DFT results

compound  symmetry  case  method  remark  result  expt.
Al1 As1 In1 Sb1  R3m  -  PET-OMat-S (machine-learned potential)  -  volume 29.7 Å³ per atom  -
Heusler VMn<sub>2</sub>Al  Fm-3m  -  MACE-MPA-0 (machine-learned potential)  -  lowest optical phonon at the zone centre (negative if imaginary) 211.4 cm⁻¹  -
Cd1 O6 Zn5  P3m1  fixed MgZn<sub>5</sub>O<sub>6</sub> cell  DFT-PBEsol  -  shear modulus (Hill average) 19.22 GPa; Young's modulus (Hill average) 55.55 GPa; elastic constant C11 206.4 GPa; elastic constant C12 152.1 GPa; elastic constant C13 143.9 GPa  -
MoCrGe2S2  P2/m  -  DFT (r2SCAN)  not the ground state  density of states within about 0.2 eV of the Fermi level 0.566 states/eV per atom; spin polarisation near the Fermi level -9.45 %; largest spin moment on one atom 1.661 μB  -
Ge2 Pd1 Pt1  Pmc2<sub>1</sub>  -  optB88-vdW  -  density of states within about 0.2 eV of the Fermi level 0.280 states/eV per atom  -
PtNiSi  F-43m  -  DFT-PBEsol  without LO-TO splitting  highest zone-center phonon 374 cm⁻¹  -
ordered Sn<sub>1.5</sub>Ge<sub>0.5</sub>C  I-4m2  -  DFT-PBE  -  lowest optical phonon at the zone centre (negative if imaginary) 61.22 cm⁻¹  -
ordered Ga<sub>1.5</sub>In<sub>0.5</sub>O<sub>3</sub>  R3  -  DFT-PBE  -  elastic Debye temperature 512.1 K  -
Cd2 Pb3 Se5  C2/m  under biaxial strain of -2% in the (001) plane  DFT (r2SCAN)  -  longest distance from Cd to its first shell of neighbours 3.006 Å; strain normal to the (001) plane 1.521 %  -
Ag  R-3m  -  DFT-PBEsol  -  density of states within about 0.2 eV of the Fermi level 0.275 states/eV per atom; energy relative to the P63/mmc structure 1.60 meV/atom  -
Cd2 Mg1 Se4 Zn1  Amm2  [100] axis strained by -3.6%, remaining dimensions unchanged  PET-OMAD-S+D3(BJ) (machine-learned potential)  -  energy relative to the unstrained cell 8.623 meV/atom; uniaxial stress, positive in tension -3.091 GPa  -
ordered Sc<sub>0.5</sub>Al<sub>0.5</sub>N  R-3m  -  DFT-PBEsol  -  electron effective mass 0.35 electron masses  -
Lu1 O4 P1  P2<sub>1</sub>/c  -  DFT-PBE  doubtful: it includes the strain energy of another functional's geometry  energy relative to the P6222 structure 23.50 meV/atom  -
Ge1 N4 Si2  Pm  -  MACE-MPA-0 (machine-learned potential)  -  volume 11.2 Å³ per atom  -
B1 LiCl  -  ε<sub>biax</sub> = +3% in the (111) plane, all other strains zero  DFT (LDA)  -  energy relative to the unstrained cell 7.956 meV/atom; mean in-plane stress, positive in tension 2.606 GPa  -
Al3 As4 In2 Sb1  R3m  -  LAK  -  hole mass (harmonic mean over directions) 0.242 m_e  -
Rb2YV5O15  Cmmm  -  DFT (r2SCAN)  -  largest spin moment on one atom 0.000 μB  -
antiperovskite Sc<sub>3</sub>InN  Pm-3m  -  DFT-PBEsol  -  Drude plasma energy (mean over directions) 2.962 eV; resistivity times mean free path, ρλ (mean over directions) 19.90 10⁻¹⁶ Ω m²; Poisson's ratio (Hill average) 0.193; longitudinal speed of sound in a polycrystal 6.788 km/s; transverse speed of sound in a polycrystal 4.188 km/s; elastic Debye temperature 532.2 K  -
N4 Ta3 W1  Imm2  under biaxial strain of +2% in the (010) plane  DFT (r2SCAN)  -  longest distance from Ta to its first shell of neighbours 2.249 Å; strain normal to the (010) plane -0.910 %  -
Pt1 S1  -  nanosheet  DFT-PBEsol  -  lowest optical phonon at the zone centre (negative if imaginary) 120.6 cm⁻¹  -
Cl4 Mn1 Ni1  Cmmm  sheared by +1.5% between the [001] and [010] axes  PW91  -  magnetic moment 0.50 μB per atom  -
ordered Cd<sub>0.5</sub>Zn<sub>0.5</sub>S  P3m1  under biaxial strain of +2.4% in the (10-10) plane  DFT (r2SCAN)  -  hole mass (harmonic mean over directions) 0.564 m_e; energy relative to the unstrained cell 8.244 meV/atom; mean in-plane stress, positive in tension 2.547 GPa  -
S2 Se1 Zn3  P3m1  under biaxial strain of +4.5% in the (0001) plane  GLLB-SC  -  calculated band gap 2.48 eV  -
C1 Ge1 Si2  P3m1  ε<sub>biax</sub> = +3% in the (0001) plane, all other strains zero  DFT-PBEsol  -  mean distance to the nearest neighbour 2.077 Å; shortest distance from Ge to its first shell of neighbours 2.167 Å; longest distance from Ge to its first shell of neighbours 2.167 Å  -
In1 N3 Y2  P-3m1  pressurized to 15 GPa  PET-MAD-S 1.6+D3(BJ) (machine-learned potential)  -  volume 12.7 Å³ per atom  -
CuFe  P-6m2  -3% biaxial strain in the (10-10) plane  DFT-PBE  -  magnetic moment 1.24 μB per atom  unstrained CuFe (alloy, Fm-3m): saturation moment per atom = 1.162 μB (0 K, saturation magnetization)
B4 Co1 Fe1 Ni2  Pmm2  Pmm2 ordering, 60% unlike pairs  DFT (LDA)  -  magnetic moment 0.18 μB per atom  -
Co3 Cu3 Sn2  R-3m  -  vdW-DF-cx  -  magnetic moment 0.39 μB per atom  -
Pt3 Ru5  P-6m2  under biaxial strain of +0.8% in the (0001) plane  MACE-MPA-0 (machine-learned potential)  -  energy relative to the unstrained cell 3.518 meV/atom; mean in-plane stress, positive in tension 4.734 GPa  -
Ge1 O3 Ti1  Amm2  -  DFT-PBE  -  lowest optical phonon at the zone centre (negative if imaginary) -167.2 cm⁻¹  -
hexagonal diamond Si  P63/mmc  +1% biaxial strain in the (10-10) plane  LAK  without LO-TO splitting  highest zone-center phonon 517 cm⁻¹  unstrained Si (4-layer polytype, P63/mmc): highest zone-centre phonon = 516 cm⁻¹ (powder, Raman at room temperature)
Hf1 Mg1 O6 Sr1 Zr1  Pmm2  -  HSE06@PBE  -  calculated smallest direct gap 4.856 eV  -